Simulation summary

[evGW0@PBEsol] AgBS2 (P2_1): theoretical band gap = 2.22 eV
[HSEsol] rocksalt lanthanum monoselenide (Fm-3m): theoretical band gap = 0.00 eV [observed: band gap = 0 eV (NaCl type, a metal, no gap)]
[DFT-HSE06] Pb4HgSTe4 (R3m): theoretical band gap = 1.05 eV
[DFT-HSE06] AlB2N3 (I-4m2), +1% biaxial strain in the (001) plane, other dimensions held: theoretical band gap = 4.59 eV
[DFT-HSE06] CaMgS2 (P4/mmm): theoretical band gap = 3.11 eV
[HSE12s] MoPt3Al2 (P4/mmm), on the lattice of MoRu3Al2: theoretical band gap = 0.00 eV
[HISS] MnFeZn4 (P4/mmm), uniaxial strain ∥ [100]: +1.6%: theoretical band gap = 0.00 eV
[PBEsol+DMFT] MnPb (P2_13): theoretical band gap = 0.00 eV
[DFT-HSE06] MgHg4S4Se (R3m), +1.6% (0001) biaxial strain: theoretical band gap = 0.73 eV
[TM] rocksalt gallium nitride, (110) biaxial strain, ε_∥ = +4.5%, ε_⊥ = 0: theoretical band gap = 0.00 eV [observed: unstrained GaN (phase not stated): band gap = 3.4 eV (direct, approximate)]
[DFT-HSE06] FeRu3Ga12 (Amm2), (001) biaxial strain, ε_∥ = +3.6%, ε_⊥ = 0: theoretical band gap = 0.83 eV
[DFT-HSE06] MgZn5Te6 (P3m1): theoretical band gap = 2.26 eV
[DFT-PBEsol] SrAg2Au (R3m): theoretical band gap = 0.00 eV
[r2SCAN0] Na3Ag3Sb2 (R-3m), +2% strain along [0001], no Poisson relaxation: theoretical band gap = 1.67 eV
[TM] BaPtSi3 (I4mm): theoretical band gap = 0.00 eV [observed: band gap = 0 eV (a metal, no gap)]
[DFT-r2SCAN] KAuSe2O8 (P-1) (remark: doubtful: the cell's symmetry or starting geometry may have kept it from a lower structure): theoretical band gap = 2.53 eV
[DFT (LDA)] In2As2STe5 (R3m), same cell size and shape as Bi2As2STe5: theoretical band gap = 0.19 eV
[PBE0] SnHfSi2O8 (P2/m): theoretical band gap = 4.52 eV
[DFT-HSE06] ScAlPAs (P-4m2): theoretical band gap = 1.75 eV
[DFT-PBEsol] Sr2Au (Fm-3m): theoretical band gap = 0.00 eV
[DFT-HSE06] Mg2Bi3As (C2), same cell size and shape as Mg2Sb3As: theoretical band gap = 0.38 eV
[DFT-HSE06] zincite (zinc oxide), shear strain of +4.5% between the [0001] and [1-100] directions: theoretical band gap = 2.46 eV [observed: unstrained ZnO (P63mc): band gap = 3.25 eV (direct)]
[DD-RSH-CAM] BaGa2As2O7 (R32): theoretical band gap = 7.18 eV
[DFT-HSE06] ZnIn2SnN4 (I-4): theoretical band gap = 0.86 eV